DFT results

r²SCAN+D3(BJ) predicts that Bi substituting for Te (site 2 of 2) in triclinic Ga8Te2Se5S in P1, No. 1 (1/4 substitution) has a lattice constant a of 3.801 Å, a lattice constant b of 6.556 Å, a lattice constant c of 16.86 Å, a mean distance from the doped site to its 3 nearest neighbours of 2.712 Å and a change in volume per atom of -0.272 %.
r²SCAN gives orthorhombic RuRhAl12 in Amm2, No. 38 a lattice constant a of 8.934 Å, a lattice constant b of 7.435 Å and a lattice constant c of 6.535 Å.
r²SCAN gives S substituting for Se in zinc blende HgSe (1/27 substitution) a lattice constant a of 6.175 Å, a mean distance from the doped site to its 4 nearest neighbours of 2.587 Å and a change in volume per atom of -0.468 %.
r²SCAN gives Li substituting for Al in Ti2AlN in P63/mmc (1 in 8) a lattice constant a of 2.985 Å, a lattice constant c of 13.64 Å, a mean distance from the doped site to its 12 nearest neighbours of 2.921 Å and a change in volume per atom of 0.726 %.
PBEsol gives rhombohedral Ba2Pt6BGe in R-3m, No. 166 a lattice constant a of 5.965 Å and a lattice constant c of 18.39 Å.
r²SCAN predicts that Al substituting for Zn in orthorhombic ZnGa2O4 in Imma, No. 74 (1/4 substitution) has a lattice constant a of 5.880 Å, a lattice constant b of 5.904 Å, a lattice constant c of 8.297 Å, a mean distance from the doped site to its 6 nearest neighbours of 1.930 Å and a change in volume per atom of 0.305 %.
r²SCAN predicts that thortveitite-type Sc2Ge2O7 in C2/m has a lattice constant a of 6.567 Å, a lattice constant b of 8.701 Å and a lattice constant c of 4.921 Å.
r²SCAN predicts that rhombohedral Ti2Zr2MoC5 in R3m, No. 160 has a lattice constant a of 3.173 Å and a lattice constant c of 38.88 Å.
r²SCAN gives trigonal Zr3TaNb2N6 in P3m1, No. 156 a lattice constant a of 3.067 Å and a lattice constant c of 16.65 Å.
r²SCAN predicts that tetragonal HfSb2 in P4/nmm, No. 129 has a lattice constant a of 4.118 Å and a lattice constant c of 8.570 Å.
r²SCAN predicts that orthorhombic Ni5Ga6 in Immm, No. 71 has a lattice constant a of 3.999 Å, a lattice constant b of 5.830 Å, a lattice constant c of 11.91 Å, a density of 8.516 g/cm³, a mean distance to the nearest neighbour of 2.456 Å and a shortest distance between two atoms of 2.434 Å.
PBEsol predicts that cubic Tb4PtGa12 in Im-3m, No. 229 has a lattice constant a of 8.485 Å. In the lab, it shows a = 8.585 Å.